MnCoAs (Pnma, no. 62) by DFT-r2SCAN => modulus of rigidity (G) 66 GPa, Young's modulus (Y) 160 GPa
TiVCu (P4/nmm, no. 129), (001) surface plane by DFT-r2SCAN => work function φ 4.56 eV
Co$_5$Ni$_3$Al$_{18}$ (Cm, no. 8) by DFT-r2SCAN => mass per unit volume 4.50 g/cc, decomposition energy (negative if stable) 7 meV per atom, cohesive energy (E$_{coh}$) 4.39 eV atom⁻¹, DOS at E$_F$ 0.19 per eV per atom
KIn$_2$Sb$_2$ (C2/m, no. 12) by r2SCAN+rVV10 => bulk modulus B 26 GPa
Ti$_6$Ga$_4$N (C222$_1$, no. 20) by DFT-r2SCAN => mass per unit volume 5.99 g/cc, decomposition energy (negative if stable) 110 meV per atom, cohesive energy (E$_{coh}$) 4.73 eV atom⁻¹, DOS at E$_F$ 0.63 per eV per atom
16H polytype of cadmium(II) iodide (P6$_3$mc, no. 186) by r2SCAN+rVV10, averaged at 300 K => avg. m$_h$* 1.44 m0
HfZrO (Pmn2$_1$, no. 31) by DFT-r2SCAN => E$_{form}$ -1.92 eV atom⁻¹
Na$_2$SiOS$_2$ (Cmc2$_1$, no. 36), (100) surface plane by r2SCAN+rVV10 => valence band maximum below the vacuum level 5.36 eV
SnSb$_2$Te$_3$ (P3m1, no. 156) by r2SCAN+rVV10 => E$_{form}$ -0.16 eV atom⁻¹
La$_3$Bi$_2$Te (Immm, no. 71) by DFT-PBEsol => electrical resistivity at 300 K 26.3 μΩ·cm
Sc2TiGeN2 (P63/mmc), double counting: following, bands: r2scan, kelvin: 600, wavelength: 5000 by r2SCAN+DMFT at 600 K with no U on the anions => paramagnetic gap from the DMFT optics calculation 0.0 eV, reflectance at a wavelength of 5000 nm from dynamical mean-field theory 92 %, optical absorption coefficient α at λ = 5000 nm (DMFT) 39.2 per μm, DMFT optical spectral weight below 0.5 eV relative to band theory 100 %, flat-surface solar absorptivity calculated by DMFT 41.5 %, visible light transmittance of a 10 nm metal film (DMFT) 31 %
Cd$_2$Si$_2$AsP$_3$ (C2, no. 5), (30$\bar{1}$) surface plane by r2SCAN+rVV10 => surface formation energy 0.92 J m-2
HgBiAs (R3m, no. 160) by rev-vdW-DF2 => mass per unit volume 8.79 g/cc, decomposition energy (negative if stable) 83 meV per atom, DOS at E$_F$ 0.17 per eV per atom
chalcopyrite cadmium germanium arsenide by DFT-HSE06 => E$_{form}$ -0.14 eV atom⁻¹ [observed: formation enthalpy -64.8 kJ/mol]
In$_2$Se$_2$S (P6$_1$, no. 169) by DFT-HSE06 => computed E$_g$ 2.20 eV
BaRh$_2$B$_2$ (I4/mmm, no. 139) by DFT-r2SCAN => V/N 17.5 Å^3/atom [observed: volume 17.24 Å³/atom (diffraction)]
GaSiO3 (C2/c), temperature: 300 by DFT-r2SCAN => lattice contribution to the thermal conductivity at 300 K, maximized over direction (Boltzmann equation, r2SCAN functional) 14.30 W m-1 K-1, mean κ$_{lat}$ at 300 K with no phonon–isotope scattering (r2SCAN phonon BTE) 8.88 W m-1 K-1, Γ$_{4ph}$/Γ$_{total}$ of heat-carrying phonons at 300 K (r2SCAN, BTE) 21.0 %, cutoff MFP giving half of the total lattice thermal conductivity at 300 K by the BTE with the r2SCAN meta-GGA 66.0 nm, phononic thermal conductivity κ$_{ph}$ parallel to the crystallographic a axis at 300 K from the BTE at the r2SCAN level 6.68 W m-1 K-1, κ$_{ph}$(300 K) parallel to b from the Peierls–Boltzmann equation at the r²SCAN level 7.02 W m-1 K-1
Mg2CdZn2Te5 (I-4m2) by r2SCAN+rVV10 => V/N 31.5 Å^3/atom
CrVO4-type ferric vanadate by r2SCAN+U => maximum local magnetic moment 3.99 μ_B, saturation magnetisation μ_0M_s 0.00 T, energy of the lowest non-ferromagnetic order relative to the ferromagnetic state -23 meV per magnetic atom [observed: FeVO4 (P-1): ordered moment 4.51 μB (for Fe, the largest of three sites, along the ellipse's major axis, at 2 K, by neutron diffraction)]
AlSiTe (P-3m1) by DFT-r2SCAN => bulk modulus B 25 GPa
Sc$_3$P$_2$ (Pnma, no. 62) by r2SCAN+rVV10 => bulk modulus B 102 GPa
InMoO$_3$ (P$\bar{1}$, no. 2) by DFT-r2SCAN => V/N 12.5 Å^3/atom
RhSbSe (P213) by DFT-r2SCAN => modulus of rigidity (G) 75 GPa, Young's modulus (Y) 187 GPa
K$_3$SbO$_4$ (P2/c, no. 13) by r2SCAN+rVV10 => modulus of rigidity (G) 24 GPa, Young's modulus (Y) 64 GPa